With r2SCAN+rVV10, we obtain for the (021) monoclinic Ta2Zn2O7 surface (C2/m) (remark: about 1.5 eV less on a face of like energy; the crystal distorts in a learned potential) an EA (semi-local DFT) of 4.58 eV and an ionization potential (semilocal DFT) of 8.48 eV.
Calculations on Cs6Cu12ScTi2Mo2ReTe8Se12S4 (Pm) with r²SCAN yield a shear modulus of 7 GPa and a Young's modulus of 20 GPa.
With r²SCAN, we obtain for rhombohedral RuBi12O20 (R3) a bulk modulus of 45 GPa.
With r²SCAN, we obtain for triclinic IrZr24O47 (P1) a maximum on-site magnetic moment of 0.37 μB, a magnetization of 0.00 T and an E(lowest non-FM order) − E(FM) of -2 meV per magnetic atom.
Calculations on monoclinic plutonyl(VI) sulfate (C2/m) with r2SCAN+rVV10 yield a ΔHf of -2.1 eV/atom.
With r2SCAN+rVV10, we obtain for Sr3P2H4 (C2/m) a cell volume per atom of 19 Å^3/atom.
Calculations on orthorhombic AlFeSi (Fdd2) with r²SCAN yield a shear modulus of 81 GPa and a Young's modulus of 211 GPa.
Calculations on cubic AlZrRu2 (Fm-3m) with HSE yield a net spin moment of 0.0 μ_B/atom.
Calculations on orthorhombic PbRb2Te2 (Ibam) with r²SCAN yield a ΔHf of -0.9 eV/atom.
With HSE, we obtain for triclinic MoVLiO6 (P-1) a computed direct gap Eg^dir of 4.35 eV.
Calculations on trigonal Ga2Zr9C6 (P-31m) with r²SCAN yield a shear modulus of 92 GPa and a Young's modulus of 223 GPa.
Calculations on hexagonal Co7Tb2B3 (P6/mmm) with r²SCAN (remark: 4f moments left out) yield a maximum on-site magnetic moment of 1.95 μB, a magnetization of 0.47 T, a Fermi-level spin polarization magnitude of 59 % and an E(lowest non-FM order) − E(FM) of 5 meV per magnetic atom. In experiments on Co7Tb2B3 (P6/mmm), the saturation moment per atom is 0.883 μB.
With the study of a defect (r2SCAN, against HSE06's band edges), we obtain for interstitial H in LiCuZnTe2 (P-4m2) a defect formation energy at mid-gap under the most favorable growth conditions of 1.73 eV.
With r²SCAN, we obtain for orthorhombic iron monoboride (Cmcm) a cell volume per atom of 8 Å^3/atom. In the lab, FeB (Pnma) shows a volume of 8.23 Å³/atom (300 K, diffraction).
With r²SCAN, we obtain for monoclinic titanium(IV) oxide (P21/c) a net spin moment of 0.0 μ_B/atom.
With r²SCAN, we obtain for orthorhombic TiMgCu2O4 (Pmn21) a ΔHf of -2.0 eV/atom.